We ran hybrid DFT (HSE06) on a (010)-oriented surface of orthorhombic Mo₆W₃V₂Nb (Cmmm) (14.0 Å thick film) and found that its electronic density of states near the Fermi level (within about 0.2 eV) is 0.579 states/eV per atom.
When a (100)-oriented surface of tetragonal Pd₇YSi₂ (I4/mmm) (8.0 Å thick film) is calculated with DFT (r2SCAN), the mean distance to the closest neighbouring atom is 2.494 angstrom, the height difference between the highest and lowest nuclei in the film is 6.246 angstrom and the minimum interatomic distance is 2.402 angstrom.
We ran DFT (PBEsol) on a (0001)-oriented surface of hexagonal Au₃Pd₃Mg (P6₃/m) (9.3 Å thick film) and found that its E_vac − EF is 5.09 eV.
We ran DFT (r2SCAN) on CaPb4S5 (Immm) and found that its E_form is -1.02 eV atom⁻¹.
When undoped V2O5 (orthorhombic layered (Pmmn)) is measured, the optical gap is 2.38 eV (optical reflectance). When an Ir-on-vanadium substitution in high-pressure delta-vanadium pentoxide (site fraction 1/8) is calculated with hybrid DFT (HSE06), the theoretical maximum gap around the Fermi energy is 1.513 eV, the theoretical electronic gap between occupied and empty levels is 1.513 eV, the total spin moment ms of the cell is 2 μ_B and the max. atomic spin moment ms is 0.835 μ_B.
When Cu substituting for Pd in ScPdNi2 (P4/mmm) (1 in 8) is calculated with DFT (r2SCAN) (remark: doubtful), the total spin moment ms of the cell is 3.877 μ_B.
We ran DFT (r2SCAN) on tetragonal Ir₄Fe₃Cr (I4/mmm) (remark: doubtful: it includes the strain energy of another functional's geometry) and found that its E_form is -0.09 eV atom⁻¹.
We ran rev-vdW-DF2 on the (010) surface of K3F2Br (Immm) (13.1 Å film) (remark: doubtful: it includes the strain energy of another functional's geometry) and found that its specific surface energy is 0.27 J/m2.
When a (112̄0)-oriented surface of rhombohedral SnPbTe₂ (R3m) (6.6 Å thick film) is calculated with hybrid DFT (HSE06), the theoretical direct band gap is 1.042 eV.
We ran DFT (LDA) on a (100)-oriented surface of monoclinic Ti₄CO₅ (C2/m) (18.3 Å thick film) and found that its specific surface energy is 0.96 J/m2.
We ran DFT (PBEsol) on the (10-10) surface of Pd4Cu3Ga2 (P-3m1) (10.9 Å film) and found that its specific surface energy is 1.75 J/m2.
When rhombohedral CaS₂O₆ (R3) is calculated with SevenNet-l3i5+D3(BJ) (machine-learned potential) (remark: without LO-TO splitting), the highest-frequency Γ mode without LO–TO splitting is 1142 1/cm.
When tetragonal Ca₄GeTe₅ (I4) is calculated with hybrid DFT (HSE06), the density is 4.558 g/cm³, the mean distance to the closest neighbouring atom is 3.047 angstrom, the lattice constant a is 9.997 angstrom, the cell length c is 6.350 angstrom and the mean nearest-neighbour (NN) distance of tellurium for a coordination number of 6 is 3.168 angstrom.
We ran DFT (r2SCAN) on a Si-on-C substitution in hexagonal GaHf₄GeC₂ (P6̄m2) (site fraction 1/8) and found that its electronic density of states near the Fermi level (within about 0.4 eV) is 0.325 states/eV per atom.
We ran r2SCAN+rVV10 on a (100)-oriented surface of orthorhombic Ba₄AsBr₅ (Immm) (7.3 Å thick film) and found that its specific surface energy is 0.58 J/m2.
We ran r2SCAN+D3(BJ) on Ge substituting for N (next to 1 C) in CuC2N3 (Cmcm) (1 in 24) and found that its lattice constant a is 3.393 angstrom, its b is 6.009 angstrom, its cell length c is 15.77 angstrom, its mean distance between the dopant and the closest atom is 1.782 angstrom and its atomic volume change ΔΩ/Ω0 is 4.335 %.
When Cs2RbCr3Se6 (Cm) is calculated with PET-OMat-S (machine-learned potential), the vt (polycrystal) is 2.169 km/s and the Debye temperature (elastic) is 241.1 K.
When the (100) surface of VNi2Ga (I4/mmm) (3.9 Å film) is calculated with DFT (PBEsol), the E_vac − EF is 4.78 eV.
We ran N12 on a Be-on-Al substitution (site 2 of 3) in rhombohedral ordered Ga₀.₄Al₀.₆P₀.₂As₀.₈ (R3m) (site fraction 1/21) (remark: doubtful: it includes the strain energy of another functional's geometry) and found that its substitutional energy is 1.14 eV.
When neutral interstitial U in hexagonal GaRhU (P6̄2m) (27-atom supercell) is calculated with DFT (PBEsol), the electronic density of states near the Fermi level (within about 0.4 eV) is 1.643 states/eV per atom, the spin polarization around the Fermi energy is 26.82 %, the total spin moment ms of the cell is 7.775 μ_B and the max. atomic spin moment ms is 1.400 μ_B.
When a (110)-oriented surface of tetragonal Mo₃Ta₂ (P4/mmm) (4.5 Å thick film) is calculated with PET-OMAD-S (machine-learned potential), the specific surface energy is 2.86 J/m2.
We ran DFT (LDA) on the (100) surface of Pb3Sn2S3Se2 (I4mm) (8.4 Å film) and found that its electron affinity (EA) is 3.89 eV.
We ran DFT (r2SCAN) on a (100)-oriented surface of tetragonal CsCl₂ (I4/mmm) (9.4 Å thick film) and found that its theoretical band-gap energy is 2.03 eV.
When a (100)-oriented surface of tetragonal Hf₂Si (dihafnium silicide) (I4/mcm) (13.0 Å thick film) is calculated with hybrid DFT (HSE06), the theoretical band-gap energy is 0.00 eV.